Calculated properties

WC run on Ag3Ga2Sr (P6/mmm, no. 191), neutral strontium self-interstitial (Sr_i), 36-atom supercell finished: density of states within about 0.4 eV of the Fermi level = 0.432 states/eV per atom
hybrid DFT (HSE06) run on titanium dioxide-II finished: lattice constant a = 4.534 Å, lattice constant b = 5.492 Å, lattice constant c = 4.883 Å, density = 4.363 g/cm³, mean distance to the nearest neighbour = 1.868 Å, mean distance from Ti to its 6 nearest neighbours = 1.965 Å [measured: a = 4.531, b = 5.501, c = 4.906 Å (powder, on the paper's own axes), density = 4.37 g/cm³ (srilankite)]
PET-OMAD-S (machine-learned potential) run on CsCl-type cesium hydride finished: energy of formation = -0.18 eV per atom [measured: CsH (NaCl type, Fm-3m): formation enthalpy = -49.9 kJ/mol (298 K)]
WC run on niobium monoxide (Pm-3m, no. 221), niobium-site rhodium (Rh_Nb), with 16.7% rhodium finished: density of states within about 0.4 eV of the Fermi level = 0.395 states/eV per atom
DFT-PBEsol run on ScZn6Zr2 (P6/mmm, no. 191), (10-10) facet, thickness t = 19.2 Å finished: surface energy = 1.84 J/m²
r2SCAN+rVV10 run on Fe2Pt9Sc (P4/mmm, no. 123) (remark: not the ground state) finished: energy of formation = -0.56 eV per atom
DFT (LDA) run on As3GaIn2 (Pm, no. 6), arsenic-site carbon (C_As) (site 3 of 6), substitution level 1/12 finished: calculated gap between filled and empty levels = 0.000 eV
PET-OMAD-S (machine-learned potential) run on Ba12Al2Zn (I4/m) finished: bulk modulus = 9 GPa
AM05 run on hexagonal titanium diboride finished: density of states within about 0.4 eV of the Fermi level = 0.136 states/eV per atom
DFT (r2SCAN) run on In2N5Sc2Y (I4/mmm, no. 139), (110) facet, thickness t = 9.3 Å finished: surface energy = 1.01 J/m²
DFT (r2SCAN) run on Rb4O8ICl3 (Imm2) finished: energy of formation = -0.84 eV per atom
DFT (r2SCAN) run on In2PdY6 (P-62m, no. 189), yttrium-site lutetium (Lu_Y) (14-fold site), substitution level 1/18 finished: lattice constant a = 8.745 Å, lattice constant c = 3.833 Å, mean distance from the doped site to its 2 nearest neighbours = 2.805 Å, change in volume per atom = -0.474 %